Computed values

Compound, Symmetry, System, expt., Theory, Result
ordered W0.5Mo0.5O3, P4mm, -, -, vdW-DF-cx, formation energy -2.15 eV per atom
CuBi2S4, -, 2D sheet, -, WC, density of states within about 0.2 eV of the Fermi level 0.539 states/eV per atom
Na2LiAs3S6, P2/m, -, -, PET-MAD-S 1.6 (machine-learned potential), shear modulus (Hill average) 36.84 GPa; Young's modulus (Hill average) 92.61 GPa; Poisson's ratio (Hill average) 0.257; longitudinal speed of sound in a polycrystal 5.612 km/s; transverse speed of sound in a polycrystal 3.210 km/s; elastic Debye temperature 403.7 K
Tl3CeF6, Fm-3m, -, -, PBEsol, volume 22.5 Å³ per atom
C49 titanium disilicide, -, -, TiSi2 (Fddd): volume = 14.14 Å³/atom (diffraction), PET-OMat-S (machine-learned potential), volume 14.4 Å³ per atom
CoPdPt2Ge2Si2, I4mm, +1% biaxial strain in the (001) plane, -, PBEsol, lattice constant a 4.824 Å; lattice constant c 9.838 Å; density 10.98 g/cm³; mean distance to the nearest neighbour 2.402 Å; shortest distance from Co to its first shell of neighbours 2.281 Å; longest distance from Co to its first shell of neighbours 2.532 Å
Ti2W3, Fmmm, "-2.25% biaxial strain in the (010) plane, other dimensions held", -, r2SCAN, mean distance to the nearest neighbour 2.668 Å; shortest distance from W to its first shell of neighbours 2.663 Å; longest distance from W to its first shell of neighbours 2.737 Å
PdNi3Ge2Si2, Pm, at 2.5 GPa, -, PBEsol, volume 13.0 Å³ per atom
PdCo2Si6, P-3m1, -, -, PBEsol, density of states within about 0.2 eV of the Fermi level 0.255 states/eV per atom
ZnCdGa4O8, F-43m, at 7.5 GPa, -, CHGNet 0.3.0 (machine-learned potential), volume 10.9 Å³ per atom
CdAl, R-3m, -, -, PET-MAD-S 1.6 (machine-learned potential), formation energy 0.14 eV per atom
YLuAl2O6, I-42m, -, -, r2SCAN, mean electron effective mass 0.66 electron masses
tetragonal germanium(IV) oxide, -, -1% biaxial strain in the (100) plane, -, MACE-MPA-0 (machine-learned potential), "energy relative to the unstrained cell 2.252 meV/atom; mean in-plane stress, positive in tension -3.691 GPa"
TaPbS3Te, P3m1, at 0.5 GPa, -, r²SCAN+rVV10, density of states within about 0.2 eV of the Fermi level 0.492 states/eV per atom
ordered Mg0.5Cd0.5Al0.5Ga1.5O4, R3m, -, -, MACE-MPA-0 (machine-learned potential), volume 11.1 Å³ per atom
hexagonal lanthanum sesquioxide, P-3m1, "-2.4% biaxial strain in the (0001) plane, other dimensions held", -, PBE, lowest optical phonon at the zone centre (negative if imaginary) 104.2 cm⁻¹
Li4Nd6Mn12Pd, Im-3m, -, -, PBE, volume 19.7 Å³ per atom
Sc2AlN3, I4/mmm, +2% uniaxial strain along [110], -, PBE, mean transverse strain -0.447 %
tantalum(III) nitride, P63/mmc, -0.5% biaxial strain in the (11-20) plane, -, SCAN, density of states within about 0.2 eV of the Fermi level 0.150 states/eV per atom; mean Fermi velocity 4.182 10⁵ m/s
Cd3S2Se, Cm, -, -, PBEsol, shortest distance from Cd to its first shell of neighbours 2.522 Å; longest distance from Cd to its first shell of neighbours 2.633 Å
tetragonal perovskite barium metatitanate, -, +0.8% biaxial strain in the (100) plane, -, r²SCAN+D3(BJ), "energy relative to the unstrained cell 1.199 meV/atom; mean in-plane stress, positive in tension 1.852 GPa"
InGaAl2N4, P3m1, +3% uniaxial strain along [0001], -, PBE, volume 12.4 Å³ per atom
CrNbS4, Cmmm, -0.75% biaxial strain in the (001) plane, -, PET-OMat-S (machine-learned potential), volume 19.1 Å³ per atom
Mn2SeTe, P-6m2, -1.6% biaxial strain in the (0001) plane, -, PET-OMat-S (machine-learned potential), "energy relative to the unstrained cell 2.246 meV/atom; mean in-plane stress, positive in tension -0.951 GPa"